Computed values

Crystal & Symmetry & Case & Theory & Mean atomic volume [Å3/atom] & experiment \\
\hline
trigonal InF$_{3}$ & P-3m1 & at 12 GPa & LDA & 11.4 & InF3 (R-3c) at ambient pressure: volume 15.19 Å³/atom (diffraction) \\
rhombohedral ZrVC$_{2}$ & R-3m & - & r²SCAN+SOC & 10.9 & - \\
trigonal Cd$_{3}$Hg$_{3}$S$_{5}$Te & P3m1 & - & Stillinger-Weber (force field) & 26.3 & - \\
monoclinic In$_{3}$AlN$_{3}$As & Pm & - & PET-OMat-S (machine-learned potential) & 18.1 & - \\